We ran r²SCAN on ordered Zr1.5Ti0.5O3Se (space group Pm) (6 GPa) (remark: doubtful) and found that its electron effective mass is 2.42 m_0.
We ran GGA-PBEsol on ZrSn2SiO8 (space group P3m1) and found that its directionally averaged hole effective mass (harmonic mean) is 3.411 m_0.
When Ga7P4As3 (space group R3) (under biaxial strain of +1% in the (0001) plane, other dimensions fixed) is calculated with DFT-LDA, the calculated Eg^dir is 0.907 eV.
We ran DFT-LDA on RbNiF3 (rubidium nickel fluoride) (space group Pm-3m) and found that its electron effective mass is 2.21 m_0.
We ran DFT-LDA on SrWO2Se (space group P4/mmm) and found that its D_calc is 7.831 g/cm^3, its mean nearest-neighbour (NN) spacing is 2.270 angstrom, its lattice parameter along the a axis is 3.988 angstrom, its lattice constant c is 5.100 angstrom and its average W-site bond length (4 nearest neighbors) is 1.994 angstrom.
When NbVP2 (space group Imm2) is calculated with GGA-PBE, the longest V bond length in the first coordination shell is 2.454 angstrom.
We ran GGA-PBE on LiAg2Al (space group P4/mmm) (+0.5% equibiaxial strain in (001)) and found that its (001) out-of-plane strain is -0.410 %.
We ran GGA-PBEsol on ordered Ba0.5Sr0.5Sb2O6 (space group P2/m) (uniaxially strained by +0.75% along [100]) and found that its electron effective mass is 0.41 m_0.
When Pb3HgSe4 (space group R3m) is calculated with DFT-LDA, the electron effective mass is 0.45 m_0.
When Cs2RbBiH6 (space group Fm-3m) is calculated with HSE06@PBE, the calculated bandgap energy is 2.59 eV.
When NiAgAl2 (space group R-3m) is calculated with revTPSS, the average vF is 7.476 10⁵ m/s.
We ran r²SCAN on ordered Hg0.25Zn0.75S0.5Se0.5 (space group Cm) (uniaxially strained by -0.75% along [100]) and found that its strain energy is 0.372 meV atom⁻¹ and its σ_uniaxial (tensile > 0) is -0.624 GPa.
When HfZr2Fe (space group P4/mmm) is calculated with PET-OMat-S (machine-learned potential), the E_form is -0.06 eV per atom.
When Ba2NbTiO6 (space group P4/mmm) (+2% equibiaxial strain in (110)) is calculated with DFT-LDA, the mean density of states in a window of roughly ±0.2 eV centred on EF is 0.196 states/eV per atom, the strain energy is 11.72 meV atom⁻¹ and the mean biaxial stress (tension positive) is 7.052 GPa.
We ran r²SCAN on Ni3Cu3Sn2 (space group Pmm2) (+2% biaxial strain in the (100) plane) and found that its lattice parameter along the a axis is 4.189 angstrom, its unit-cell parameter b is 5.484 angstrom, its lattice constant c is 4.701 angstrom, its D_calc is 9.290 g/cm^3, its mean nearest-neighbour (NN) spacing is 2.582 angstrom and its min. Ni–1NN distance is 2.573 angstrom.
When LiAgN2O4 (space group Cm) is calculated with GGA-PBE, the average Li-site bond length (6 nearest neighbors) is 2.236 angstrom.
We ran GFN1-xTB (tight binding) on Bi2Te2Se (space group R3m) (uniaxially strained by +0.8% along [1-100]) and found that its strain energy is 0.172 meV atom⁻¹ and its σ_uniaxial (tensile > 0) is 0.220 GPa.
We ran GGA-PBEsol on AuCuSn2 (space group Pmma) (+4.5% shear strain between [100] and [001]) and found that its mean nearest-neighbour (NN) spacing is 2.654 angstrom, its min. Au–1NN distance is 2.664 angstrom and its longest Au bond length in the first coordination shell is 2.968 angstrom.
When a two-dimensional (2D) nanosheet of ordered HfS0.5SeTe0.5 is calculated with HSEsol (remark: doubtful: the step to a band edge, which was taken from another method's bands, may not hold here), the calculated Eg^dir is 0.679 eV.
When KLaZr2O6 (space group Amm2) is calculated with SevenNet-l3i5+D3(BJ) (machine-learned potential), the E_form is -3.22 eV per atom.
When YIn2AlO6 (space group R3) is calculated with MACE-MPA-0+D3(BJ) (machine-learned potential), the mean atomic volume is 12.2 Å^3/atom.
When SnGe (space group F-43m) (-1.5% biaxial strain in the (110) plane, other dimensions held) is calculated with GGA-PBE, the mean density of states in a window of roughly ±0.2 eV centred on EF is 0.050 states/eV per atom, the strain energy is 4.676 meV atom⁻¹ and the mean biaxial stress (tension positive) is -1.757 GPa.
We ran HSE on YGe2GaSe5 (space group P3m1) and found that its calculated Eg^dir is 0.930 eV.
We ran revPBE on Al3P2As (space group Imm2) (uniaxially strained by -1% along [001]) and found that its calculated Eg^dir is 1.697 eV.
When NaLiTa2O6 (space group P4/mmm) is calculated with SevenNet-0 (machine-learned potential), the E_form is -2.64 eV per atom.
When TaSi (space group Cmmm) is calculated with DFT-LDA, the mean density of states in a window of roughly ±0.2 eV centred on EF is 0.424 states/eV per atom and the average vF is 8.110 10⁵ m/s.
When Ga2AlSb3 (space group C2221) is calculated with r²SCAN, the S-wave velocity of the polycrystalline material is 2.587 km/s and the Debye temperature (elastic) is 277.8 K.
When ordered PbS0.2Se0.2Te0.6 (space group I4mm) (uniaxially strained by +1.6% along [001]) is calculated with HSE, the calculated bandgap energy is 0.94 eV.
We ran HSE06@PBE on BeBrCl (space group Ima2) (uniaxially strained by -1% along [001]) and found that its calculated bandgap energy is 7.02 eV.
When AlYO3 (space group P3m1) (+2% equibiaxial strain in (0001)) is calculated with GGA-PBEsol, the mean atomic volume is 11.9 Å^3/atom. Experiment gives unstrained AlYO3 (P63/mmc) a volume of 12.34 Å³/atom (diffraction).
We ran DFT-LDA on Ba2BiTaO6 (space group Amm2) (initial space group Amm2) (remark: doubtful) and found that its directionally averaged hole effective mass (harmonic mean) is 0.195 m_0.
We ran r²SCAN on ordered Cs0.5Rb0.5 (space group P4/mmm) (+3% equibiaxial strain in (100)) and found that its mean density of states in a window of roughly ±0.2 eV centred on EF is 0.896 states/eV per atom and its average vF is 5.143 10⁵ m/s.